DFT results

Compound; Space group; Functional; Remark; Result; measured
P4/mmm MnIr (101)/R-3c Al2O3 (01-12) interface, coincidence cell 2; -; r2SCAN+rVV10; -; "shortest distance across 2.02 Å; interface dipole 0.929 eV"; -
β-ZrSi; Cmcm; r2SCAN+rVV10 with HSE06's edges; -; "Schottky barrier for electrons against GaN(10−10) by r2SCAN+rVV10 with HSE06's edges 1.42 eV; Schottky barrier for holes against GaN(10−10) by r2SCAN+rVV10 with HSE06's edges 1.82 eV"; -
PtSSe/ZrS2 bilayer; -; r2SCAN+rVV10 with HSE06 band edges; this method failed a lab check: barrier for holes; hole barrier from the lower sheet into the upper -0.903 eV; -
Fm-3m SrF2(111) on R-3m KLaO2(0001); -; r2SCAN+rVV10 with HSE06 band edges; -; "valence offset (film less substrate) -6.17 eV; conduction offset (film less substrate) -2.23 eV"; -
AlZnV4; No. 123; r2SCAN meta-GGA; -; formation energy -0.10 eV per atom; -
I4/mmm KAgO(101) on P63/mmc WS2(0001); -; r2SCAN+rVV10 with HSE06 band edges; -; "valence offset (film less substrate) 0.522 eV; conduction offset (film less substrate) 1.98 eV"; -
Pnnm CuSe2(010) on P63/mmc K3Sb(10-11); -; r2SCAN+rVV10 with HSE06 band edges; this method failed a lab check: a barrier's change between two metals on one substrate; "electron barrier 0.574 eV; hole barrier 0.295 eV"; -
P2_1 HfZrO4 (001) [ferroelectric hafnia (100)]/P-3m1 Ge2Sb2Te5 (0001) interface; -; r2SCAN+rVV10; -; "work of separation 0.332 J/m²; shortest distance across 3.20 Å; interface dipole 0.194 eV"; -
Fm-3m LiCl (100)/Pm-3m Ca3BiN (110) interface, coincidence cell 2; -; r2SCAN+rVV10 with HSE06 band edges; -; "valence offset (film less substrate) -5.39 eV; conduction offset (film less substrate) 1.79 eV"; -
P6_3/mmc Ta2AlC (0001) deposited on I4/mmm Tb2O2Te (102); -; r2SCAN+rVV10 with HSE06 band edges; "this method failed a lab check: a barrier's change between two metals on one substrate; 4f levels left out"; "electron barrier 0.502 eV; hole barrier 1.26 eV"; -
Fm-3m YH2 (110) deposited on Pnma Sb2S3 (101); -; r2SCAN+rVV10 with HSE06 band edges; this method failed a lab check: a barrier's change between two metals on one substrate; "electron barrier 0.295 eV; hole barrier 1.49 eV"; -
In0.625Ga0.375As0.875Sb0.125/In0.375Al0.625As0.6875Sb0.3125 interface, coherently strained to (001)-oriented In0.25Al0.75As; -; HSE06 with spin–orbit coupling; -; "electron barrier from the first layer into the second 0.862 eV; hole barrier from the first layer into the second 0.0758 eV; theoretical first layer's gap 0.354 eV; theoretical second layer's gap 1.29 eV"; -
α-yttrium trialuminide; -; r2SCAN+rVV10; -; "work of adhesion to Mg(0001) by r2SCAN+rVV10 1.96 J/m²; energy of the interface with Mg(0001) by r2SCAN+rVV10 0.30 J/m²; wetting ratio with Mg(0001) by r2SCAN+rVV10 1.38"; -
Ia-3 La2O3 (110)/F-43m SiGe (110) interface; -; r2SCAN+rVV10 with HSE06 band edges; -; "valence offset (film less substrate) -3.53 eV; conduction offset (film less substrate) 0.374 eV"; -
silicon(IV) oxide; No. 169; r2SCAN meta-GGA; -; volume 16.5 Å³ per atom; SiO2 (P3221): volume 12.55 Å³/atom (diffraction)
P6_3mc CdS (11-20)/P-3m1 MgCl2 (0001) interface; -; r2SCAN+rVV10; -; "work of separation 0.159 J/m²; shortest distance across 3.43 Å; interface dipole 0.142 eV"; -
Fm-3m LiF (100)/F-43m SiC (100) interface; -; r2SCAN+rVV10; -; shortest distance across 1.69 Å; -
Fm-3m KF (100)/P4/n SrBr2 (001) interface, coincidence cell 2; -; r2SCAN+rVV10; -; "work of separation 0.291 J/m²; shortest distance across 2.29 Å; interface dipole -1.56 eV"; -
SnCuTh; No. 194; r2SCAN+rVV10; -; "shear modulus 44 GPa; Young's modulus 116 GPa"; -
R-3c Al2O3 (01-12)/P3_221 SiO2 (01-11) interface; -; r2SCAN+rVV10 with HSE06 band edges; -; "valence offset (film less substrate) 0.621 eV; conduction offset (film less substrate) 0.953 eV"; -
P-4m2 AlInP2 (112) [zincblende (110)]/Fm-3m MnS (100) interface; -; r2SCAN+rVV10; -; "work of separation 0.416 J/m²; shortest distance across 2.41 Å; interface dipole 0.401 eV"; -
Eu on BeTe(110); -; r2SCAN meta-GGA; -; interface energy -3.26 J/m²; -
Pm-3m SrTiO3 (110)/F-43m GaN (110) interface; -; r2SCAN+rVV10 with HSE06 band edges; -; "valence offset (film less substrate) -1.36 eV; conduction offset (film less substrate) -1.03 eV"; the interface of GaN with SrTiO3: valence band offset 0.1 eV (GaN's edge is the higher, MBE film, XPS), conduction band offset 0.2 eV (GaN's edge is the higher, MBE film, XPS)
interface between α-FeSi2 and Si (111); -; r2SCAN with HSE06 band edges; -; "electron barrier 0.685 eV; hole barrier 0.434 eV"; FeSi2 on Si: Schottky barrier for electrons 0.98 eV ((111) face, laterally homogeneous, image-force corrected, I/V)